Computed values

## Bi$_{3}$La$_{4}$Te [I4/mmm, no. 139]
r2SCAN+rVV10 results
compression modulus: 55 GPa

## Al$_{3}$Sc$_{4}$Li [P4/mmm, no. 123], point defect $\mathrm{N_{i}}$
r²SCAN results
N-induced change in net cell magnetic moment (one atom added): 0.00 Bohr magnetons

## FeSrO$_{3}$ [Pm-3m, no. 221]
HSE results
atomic volume: 11 Å^3/atom

## ScP [F-43m, no. 216]
r2SCAN+rVV10 results
enthalpy of formation: -1.1 eV per atom
lab value: ScP (Fm-3m): formation enthalpy = -343 kJ/mol (298 K, Knudsen effusion at 1767-2209 K)

## wurtzite-derived MoZn$_{3}$N$_{4}$
r2SCANh results
atomic volume: 12 Å^3/atom
lab value: volume = 12.33 Å³/atom (295 K, diffraction)

## Cs$_{2}$BeAlTiO$_{8}$As [P2$_{1}$, no. 4], point defect $\mathrm{V_{O}}^{0}$
r²SCAN results
vacancy-induced change in total magnetic moment: 0.00 Bohr magnetons

## HfPbO$_{3}$ [R-3, no. 148]
HSE results
calculated bandgap energy: 3.9 eV
lab value: HfPbO3 (perovskite, Pbam): band gap = 3.4 eV (optical measurement)

## Be$_{3}$MgTe$_{4}$ [P-4m2, no. 115]
r2SCAN+rVV10 results
enthalpy of formation: -0.6 eV per atom

## Ta$_{2}$Sc$_{7}$N$_{11}$ [P4/mmm, no. 123]
r2SCAN+rVV10 results
D$_{calc}$: 6.08 g cm⁻³
formation energy with respect to competing phases: 115 meV per atom
cohesive energy (E$_{coh}$): 6.77 eV per atom
total density of states (TDOS) at E$_{F}$: 0.28 per eV per atom

## GaNiLa [P4/nmm, no. 129], point defect $\mathrm{H_{i}}$
r²SCAN results
H-induced change in net cell magnetic moment (one atom added): 0.00 Bohr magnetons

## IrBaO$_{2}$(010) surface [Cmcm, no. 63]
r²SCAN results
work function Φ: 1.9 eV

## Ag$_{5}$CsTe$_{3}$ [P4$_{2}$/mnm, no. 136]
HSE results
atomic volume: 29 Å^3/atom
lab value: volume = 27.51 Å³/atom (diffraction)